With DFT (r2SCAN), we obtain for hexagonal BeSc₂P₂S (P6̄m2) (pressure: 1.5 GPa) a lattice constant a of 3.827 Å, a lattice constant c of 9.882 Å, a density of 2.556 g/cm³, a mean distance to the nearest neighbour of 2.297 Å, a shortest distance from Sc to its first shell of neighbours of 2.546 Å and a longest distance from Sc to its first shell of neighbours of 2.794 Å.
Calculations on GaAs (P63/mmc) (at 1.5 GPa) with rev-vdW-DF2 yield a lattice constant a of 4.105 Å, a density of 5.029 g/cm³, a mean distance to the nearest neighbour of 2.370 Å and a mean distance from the As site to its 3 nearest neighbours of 2.370 Å. As measured, GaAs (zincblende, F-43m) at ambient pressure has a density of 5.32 g/cm³ (300 K).
Calculations on triclinic Fe₂CoBO₅ (P1̄) with PBE+U yield a lattice constant a of 3.193 Å, a lattice constant b of 6.600 Å and a lattice constant c of 10.05 Å.
Calculations on monoclinic Sc₄Ir₇Co (C2/m) (uniaxial strain ∥ [001]: +1.6%) with DFT (PBEsol) yield a lattice constant a of 8.768 Å, a lattice constant b of 5.156 Å, a lattice constant c of 9.118 Å, a density of 13.67 g/cm³, a mean distance to the nearest neighbour of 2.656 Å and a shortest distance from Sc to its first shell of neighbours of 2.934 Å.
With DFT (PBEsol), we obtain for In3Al4P3As4 (R3m) (+0.8% biaxial strain in the (0001) plane) a lattice constant a of 4.107 Å, a lattice constant c of 69.71 Å, a density of 4.135 g/cm³, a mean distance to the nearest neighbour of 2.485 Å, a shortest distance from In to its first shell of neighbours of 2.528 Å and a longest distance from In to its first shell of neighbours of 2.574 Å.
Calculations on tetragonal BaAl₂SnO₆ (P4/mmm) (pressure: 16 GPa) with DFT (PBEsol) yield a lattice constant a of 3.701 Å, a lattice constant c of 7.207 Å, a density of 6.829 g/cm³, a mean distance to the nearest neighbour of 1.962 Å, a shortest distance from Sn to its first shell of neighbours of 2.434 Å and a longest distance from Sn to its first shell of neighbours of 2.617 Å.
Calculations on orthorhombic VCr₃N₄ (Pmmm) with DFT (PBE) (remark: not the ground state; doubtful) yield a lattice constant a of 2.950 Å, a lattice constant b of 4.145 Å, a lattice constant c of 5.822 Å, a density of 6.134 g/cm³ and a mean distance to the nearest neighbour of 2.058 Å.
With DFT (PBE), we obtain for La2Si3N4O3 (P-421m) a lattice constant a of 7.828 Å, a lattice constant c of 5.166 Å, a density of 4.890 g/cm³ and a mean distance to the nearest neighbour of 1.827 Å. In the lab, it shows a = 7.89, c = 5.11 Å.
Calculations on trigonal AlBCS (P3m1) with rVV10 yield a lattice constant a of 2.897 Å, a lattice constant c of 6.747 Å, a density of 2.772 g/cm³ and a mean distance to the nearest neighbour of 1.993 Å.
With DFT-LDA, we obtain for tetragonal Nb₄N₃ (-1.6% biaxial strain parallel to (001)) a lattice constant a of 4.252 Å, a lattice constant c of 8.570 Å, a density of 8.868 g/cm³, a mean distance to the nearest neighbour of 2.126 Å, a shortest distance from N to its first shell of neighbours of 2.126 Å and a longest distance from N to its first shell of neighbours of 2.152 Å. When unstrained Nb4N3 (tetragonal ordered, I4/mmm) is measured, a = 4.382, c = 8.632 Å. When unstrained NbN0.75 (alloy, tetragonal, I4/mmm) is measured, the density is 8.32 g/cm³ (300 K, 42.9 at.% N).
With DFT (PBE), we obtain for calcite-type CoCO₃ (antiferromagnetic order between adjacent (0001) planes) a lattice constant a of 4.688 Å, a lattice constant c of 15.02 Å, a density of 4.145 g/cm³ and a mean distance to the nearest neighbour of 1.463 Å. Experiment gives CoCO3 (cobaltocalcite, R-3c) a = 4.68 Å. Experiment gives CoCO3 (spherocobaltite, R-3c) a density of 4.1 g/cm³.
Calculations on trigonal ordered Ge₀.₅Si₀.₅C (P3m1) (+2.4% biaxial strain parallel to (112̄0)) with DFT (PBEsol) yield a lattice constant a of 3.198 Å, a lattice constant c of 5.303 Å, a density of 4.479 g/cm³, a mean distance to the nearest neighbour of 1.935 Å, a shortest distance from Ge to its first shell of neighbours of 1.963 Å and a longest distance from Ge to its first shell of neighbours of 2.038 Å.
Calculations on monoclinic ZnWO₄ (P2/c) (uniaxial strain ∥ [100]: +1.5%) with DFT (PBEsol) yield a lattice constant a of 4.741 Å, a lattice constant b of 5.685 Å, a lattice constant c of 4.908 Å, a density of 7.864 g/cm³, a mean distance to the nearest neighbour of 1.882 Å and a shortest distance from Zn to its first shell of neighbours of 2.042 Å. When ZnWO4 (wolframite, P2/c) is measured, a = 4.68, b = 5.712, c = 4.933 Å (powder x-ray diffraction, on the paper's own axes). When unstrained ZnWO4 (wolframite, P2/c) is measured, the density is 7.872 g/cm³ (298 K, X-ray diffraction).
Calculations on orthorhombic Pb₂ZrTiO₆ (Pmm2) (-0.8% biaxial strain parallel to (001)) with DFT (PBEsol) yield a lattice constant a of 3.980 Å, a lattice constant b of 7.877 Å, a lattice constant c of 4.323 Å, a density of 7.959 g/cm³, a mean distance to the nearest neighbour of 2.031 Å and a shortest distance from Pb to its first shell of neighbours of 2.474 Å.
Calculations on BaCaMg2Zn2 (Amm2) with DFT (PBE) yield a lattice constant a of 9.705 Å, a lattice constant b of 6.236 Å, a lattice constant c of 10.54 Å, a density of 3.716 g/cm³, a mean distance to the nearest neighbour of 3.080 Å and a shortest distance from Mg to its first shell of neighbours of 2.885 Å.
Calculations on delafossite CuRhO₂ with DFT (PBE) yield a lattice constant a of 3.122 Å, a lattice constant c of 17.15 Å, a density of 6.826 g/cm³, a mean distance to the nearest neighbour of 1.906 Å, a shortest distance from O to its first shell of neighbours of 1.853 Å and a longest distance from O to its first shell of neighbours of 2.065 Å. In the lab, it shows a = 3.08, c = 17.09 Å.